{"compound": "Ag2Cl6Cu3Na", "space_group": "P31m, trigonal", "method": "GFN1-xTB (tight binding)", "remark": "doubtful", "hole effective mass mh* harmonically averaged over directions [m₀]": 3.619}
{"compound": "CaCdBi4O12", "space_group": "Pm", "method": "r²SCAN", "hole effective mass mh* harmonically averaged over directions [m₀]": 2.221, "maximum zone-centre phonon frequency ω_max of the modelled cell [cm^-1]": 649.8}
{"compound": "Bi3Mg2O12Sb", "space_group": "Cmm2, orthorhombic", "method": "r²SCAN", "hole effective mass mh* harmonically averaged over directions [m₀]": 1.638, "VRH shear modulus G [GPa]": 77.61, "Hill Young's modulus EH [GPa]": 198.9, "ΔE_mix vs. P42/mnm MgBi2O6 and P42/mnm MgSb2O6 [meV atom⁻¹]": 3.401, "Poisson's ratio (Voigt–Reuss–Hill average)": 0.281, "polycrystalline longitudinal elastic wave velocity vl [km s⁻¹]": 5.871}
{"compound": "CdHg3I3Br5", "space_group": "Pmm2", "method": "PBE+D3(BJ)", "remark": "doubtful", "hole effective mass mh* harmonically averaged over directions [m₀]": 0.665}
{"compound": "3R-S2W", "space_group": "R3m, rhombohedral", "method": "DFT-LDA", "hole effective mass mh* harmonically averaged over directions [m₀]": 0.633, "measured": "S2W (single-layer 2H, P63/mmc): hole mass = 0.45 m_e (monolayer, doped, 85 K, ARPES)"}
{"compound": "Ga4SeS3", "space_group": "Cm", "system": "sheet, 1 layer", "method": "r2SCAN+rVV10", "hole effective mass mh* harmonically averaged over directions [m₀]": 3.949}
{"compound": "MoSeTe", "space_group": "P6_3mc, hexagonal", "system": "freestanding sheet, 1-layer-thick film", "method": "DFT-LDA", "hole effective mass mh* harmonically averaged over directions [m₀]": 0.807}
{"compound": "AlCoLiNaO4", "space_group": "Cm, monoclinic", "method": "PBE+U", "hole effective mass mh* harmonically averaged over directions [m₀]": 5.218}
{"compound": "HfNi2Sn2Zr", "space_group": "R3m, rhombohedral", "method": "DFT-LDA", "hole effective mass mh* harmonically averaged over directions [m₀]": 0.593, "VRH shear modulus G [GPa]": 85.79, "Hill Young's modulus EH [GPa]": 215.5, "elastic tensor component C11 [GPa]": 258.7, "elastic tensor component C12 [GPa]": 88.30}
{"compound": "O14S2Si4Sn3Zr", "space_group": "Pm, monoclinic", "method": "r²SCAN", "hole effective mass mh* harmonically averaged over directions [m₀]": 1.270, "ΔE_mix vs. Cm Zr2Si2SO7 and Cm Sn2Si2SO7 [meV atom⁻¹]": -13.44}
{"compound": "ordered GeS0.5Se0.5", "space_group": "P2_1/m, monoclinic", "method": "rev-vdW-DF2", "hole effective mass mh* harmonically averaged over directions [m₀]": 0.477}
{"compound": "AlGa3In2P6", "space_group": "Cm, monoclinic", "method": "r2SCAN+rVV10", "hole effective mass mh* harmonically averaged over directions [m₀]": 0.251}
{"compound": "Be3ZnSTe2Se", "space_group": "Cm", "method": "GGA-PBE", "hole effective mass mh* harmonically averaged over directions [m₀]": 0.319, "VRH shear modulus G [GPa]": 39.71, "Hill Young's modulus EH [GPa]": 98.38, "maximum zone-centre phonon frequency ω_max of the modelled cell [cm^-1]": 539.5, "ΔE_mix vs. R3m Be3ZnSSe3 and R3m Be3ZnSTe3 [meV atom⁻¹]": 19.57}
{"compound": "AlInO4Zn", "space_group": "Imma, orthorhombic", "method": "GGA-PBE", "hole effective mass mh* harmonically averaged over directions [m₀]": 1.575}
{"compound": "ordered SnSe0.25S0.75", "space_group": "Pm, monoclinic", "system": "freestanding sheet, 2-layer-thick film", "method": "rev-vdW-DF2", "hole effective mass mh* harmonically averaged over directions [m₀]": 0.243}
{"compound": "2H-MoTe2", "space_group": "P6_3/mmc, hexagonal", "method": "vdW-DF-cx", "hole effective mass mh* harmonically averaged over directions [m₀]": 1.404}